DFT results

Task: estimate the DFT-PBEsol result for Sc$_4$Co$_2$Au (No. 166).
Answer: bulk elastic modulus 103 GPa

Q: What does HISS give for the point defect $\mathrm{Br_{S}}$ (site 2 of 6) in KP$_2$BiS$_6$ (No. 4) (1 out of 24)?
A: The calculated widest gap in the density of states around E$_F$ is 1.783 eV, the calculated gap between the highest occupied and lowest unoccupied levels is 1.783 eV, the total spin moment per cell is 1 μB and the largest local magnetic moment (spin contribution) is 0.228 μB.
Measurements on undoped KP2BiS6 (P21) find a band gap of 2.3 eV (powder, 295 K, UV-vis diffuse reflectance).

Q: What does DFT-r2SCAN give for K$_2$Mg$_2$AsBi (No. 99)?
A: The calculated widest gap in the density of states around E$_F$ is 1.128 eV and the calculated gap between the highest occupied and lowest unoccupied levels is 1.128 eV.

Q: What does DFT-r2SCAN give for a (110) film of RuB2 (about 7 Å thick, with Al for the outermost B)?
A: The WF is 3.82 eV.

Q: What does DFT-PBEsol give for the neutral point defect $\mathrm{C_{i}}$ in Ca$_2$PtAl$_3$ (No. 166) (24-atom supercell)?
A: The density of states within about 0.4 eV of the Fermi energy is 0.451 states/eV per atom.

Task: estimate the HSE06+D3 result for a nanosheet of InSb$_5$Se$_4$Te$_5$ (No. 8) (1 layer thick) (remark: doubtful).
Answer: VBM depth below vacuum 5.26 eV

Q: What does DFT-r2SCAN give for BaMg$_3$Ga$_2$ (No. 12)?
A: The calculated band-gap energy is 0.00 eV.

Task: estimate the DFT-PBEsol result for the neutral point defect $\mathrm{Va_{Fe}}$ (next to 6 Fe and 8 Ti) in Ti$_4$Fe$_5$Al (No. 123) (40-atom simulation cell, with respect to the elemental phases).
Answer: defect formation energy 2.31 eV

Task: estimate the r2SCAN+rVV10 result for the point defect $\mathrm{Cd_{Tl}}$ in Tl$_2$ZrBr$_6$ (No. 148) (1 out of 8).
Answer: energy of substitution 1.55 eV

Q: What does PBEsol+SOC give for the point defect $\mathrm{Ir_{Fe}}$ in LiLa$_2$FeO$_6$ (No. 148) (1 out of 4) (remark: not the ground state; doubtful: the moment doesn't fit the electron count, so bands are partly filled on this k-mesh)?
A: The total spin moment per cell is 8.067 μB, the largest local magnetic moment (spin contribution) is 2.244 μB and the largest orbital moment magnitude on any atom is 0.178 μB.

Task: estimate the MS0 result for PbSbO2I (Cmcm) (remark: doubtful).
Answer: orientationally averaged effective hole mass (harmonic average) 0.991 m_e

Task: estimate the HSE06+BSE result for post-perovskite magnesium metagermanate.
Answer: n$_{BSE}$(589 nm) 1.976
Experiment gives MgGeO3 (phase not stated) a refractive index of 1.755 (at 589 nm, middle principal value).

Task: estimate the vdW-DF3-opt2 result for ZrPdNiSn (110) (No. 216) (4.5 Å slab) (remark: doubtful: it includes the strain energy of another functional's geometry).
Answer: specific surface energy 1.55 J/m^2

Q: What does DFT-r2SCAN give for a (010) slab of RbCo$_3$O$_6$ (ca. 13 Å thick, in the ordered crystal's own setting)?
A: The magnetic moment is 0.33 Bohr magnetons per atom.

Task: estimate the DFT-HSE06 result for the neutral point defect $\mathrm{In_{Se}}$ in CdIn$_2$SeTe$_3$ (No. 1) (35-atom supercell).
Answer: calculated widest gap in the density of states around E$_F$ 0.708 eV and calculated gap between the highest occupied and lowest unoccupied levels 0.000 eV

Q: What does DFT-PBEsol give for the (110) surface of Ti4Nb3 (I4/mmm) (6.9 Å film)?
A: The specific surface energy is 2.09 J/m^2.

Q: What does DFT-PBEsol give for the (10-10) surface of MgCu3Zn2 (P63/mmc) (10.8 Å film)?
A: The specific surface energy is 1.65 J/m^2.

Q: What does DFT-r2SCAN give for the neutral point defect $\mathrm{Va_{Al}}$ (4-fold site) in Mg$_2$InAl$_3$O$_8$ (No. 12) (28-atom supercell)?
A: The total spin moment per cell is 3.001 μB and the largest local magnetic moment (spin contribution) is 0.699 μB.

Task: estimate the r2SCAN+rVV10 result for Ta$_6$CrRu (No. 139).
Answer: volume 16.5 Å^3/atom

Q: What does r2SCAN+rVV10 give for the point defect $\mathrm{N_{O}}$ (site 1 of 3) in trivanadium heptaoxide (V$_3$O$_7$) (No. 59) (1 out of 28)?
A: The energy of substitution is 3.76 eV.

Task: estimate the DFT-PBEsol result for CoNi (10-11) (No. 166) (8.5 Å slab).
Answer: magnetic moment 1.17 Bohr magnetons per atom

Task: estimate the rVV10 result for Sc substituting for Zr (site 1 of 2) in HfZrSe2Te2 (P3m1) (1 in 6).
Answer: energy of substitution -0.34 eV

Task: estimate the DFT-r2SCAN result for Pt$_4$Pd$_4$Zn (No. 139).
Answer: volume 14.9 Å^3/atom

Q: What does DFT-r2SCAN give for the point defect $\mathrm{Cr_{Mo}}$ in Mo$_4$MnB$_2$Si (No. 69) (1 out of 16) (remark: not the ground state)?
A: The density of states within about 0.4 eV of the Fermi energy is 0.530 states/eV per atom, the DOS spin polarization near E$_F$ is 22.17 %, the total spin moment per cell is 12.43 μB and the largest local magnetic moment (spin contribution) is 2.713 μB.